DFT results

| Compound | Symmetry | System | Method | Remark | Result | expt. |
|---|---|---|---|---|---|---|
| triclinic Zr₂VW₂ReO₁₆ | P1̄, no. 2 | - | r2SCAN+rVV10 | - | ΔE_f -2.60 eV/atom | - |
| Zn8I2O15 | P-31m | - | HSE06 | - | calculated E_gap 1.97 eV | - |
| triclinic Co₈OsO₄(SO₄)₇ | P1, no. 1 | - | r2SCAN+U | - | mass per unit volume 4.27 g cm⁻³; decomposition energy ΔE_d (compound minus competing phases) 103 meV/atom | - |
| triclinic Cu₃GaAl₈O₁₅ | P1, no. 1 | - | r2SCAN | - | energy of the next band above the CBM at the same k-point, relative to the CBM 1.25 eV; minimum energy spacing between the highest and second-highest valence bands near the band edge 0.00 eV; smallest principal effective mass of holes 2.29 m0; depth of the highest opposite-spin valence state below the valence band maximum 0.00 eV; splitting between the top two valence bands at the VBM 0.01 eV | - |
| tetragonal Ra₈SnO₆ | I4/mmm, no. 139 | - | r2SCAN | - | ΔE_f -2.12 eV/atom | - |
| Mg9(CN2)7(OH)2F2 | P-3m1 | start: r²SCAN | G0W0@r2SCAN | - | lowest direct QP gap from one-shot GW starting from r2SCAN 3.21 eV; energy difference between the lowest direct and fundamental quasiparticle gaps (G₀W₀, r²SCAN starting point) 0.00 eV | - |
| tetragonal Ag₂CuNbTe₄ | P4̄2m, no. 111 | - | HSE06 | - | calculated E_gap 1.49 eV | - |
| tetragonal Mg₂RuIrSi₂ | P4̄m2, no. 115 | - | r2SCAN | - | volume per atom 16.5 Å³ per atom | - |
| monoclinic Sm₄Re₃Al₅(010) slab | C2, no. 5 | - | r2SCAN | - | specific surface energy 1.69 J m⁻² | - |
| tetragonal Ba₄P₂S | I4̄2d, no. 122 | - | r2SCAN+rVV10 | - | volume per atom 32.4 Å³ per atom | - |
| monoclinic CaP₂O₆ | C2/c, no. 15 | - | DD-RSH-CAM | - | bandgap calculated with the DD-RSH-CAM functional 10.62 eV | - |
| Zn2I2BrCl | Cmc21 | Cr on Zn's site | r2SCAN+rVV10, against HSE06's band edges | relaxed again to a b axis 11% shorter than its try's | donor transition level below the conduction band minimum 2.88 eV; acceptor ionization energy ΔE_A from the valence band edge 2.17 eV; energy depth of the deepest Cr-related level 0.95 eV | - |
| trigonal MoNiP₈ | P3̄1c, no. 163 | - | r2SCAN | - | volume per atom 14.8 Å³ per atom | volume = 14.63 Å³/atom (diffraction) |
| triclinic K₃SbO₄(1̄11) slab | P1̄, no. 2 | - | r2SCAN+rVV10 | - | specific surface energy 0.55 J m⁻² | - |
| trigonal BaIn₂SiSeS₅ | P3₁, no. 144 | - | HSE06+D3 | - | magnetization M 0.00 μ_B/atom | - |
| rhombohedral CaMgS₂ | R3̄m, no. 166 | - | r2SCAN+rVV10 | - | smallest principal effective mass of holes 0.41 m0; maximum eigenvalue of the hole effective-mass tensor 1.32 m0; depth of the highest opposite-spin valence state below the valence band maximum 0.00 eV; splitting between the top two valence bands at the VBM 0.12 eV | - |
| cubic Co₇Ga | Fm3̄m, no. 225 | - | r2SCAN | - | ΔE_f 0.00 eV/atom | - |
| trigonal Ta₇N₉ | P321, no. 150 | - | r2SCAN | - | volume per atom 11.5 Å³ per atom | - |
| rhombohedral KAl₁₁O₁₆F₂ | R3̄m, no. 166 | - | r2SCAN | - | ΔE_f -3.29 eV/atom | - |
| cubic KBaZrNbO₆ | F4̄3m, no. 216 | - | r2SCAN | - | hydrogenic donor binding energy 0.9 meV; donor Bohr radius 56.1 angstrom; static relative permittivity ε_r screening a point charge 135.9 | - |
| rocksalt MgO | - | - | an optimally tuned hybrid (PBE-based) | - | calculated band gap indirectness (E_dir − E_g) from the optimally tuned hybrid 0.00 eV; optimally tuned short-range exact-exchange fraction 34.5 %; spread of the Wannier function used for tuning 0.88 Å² | - |
| tetragonal KSn₂I₄Br(101) slab | I4/mcm, no. 140 | - | r2SCAN | - | specific surface energy 0.08 J m⁻² | - |
| rhombohedral Ba₆Y₆RhPd₂₄Zn₈ | R3m, no. 160 | - | r2SCAN | - | bulk modulus B 85 GPa | - |
| trigonal Mg₂Hf₃ | P3̄m1, no. 164 | - | PBEsol | - | magnetization M 0.00 μ_B/atom | - |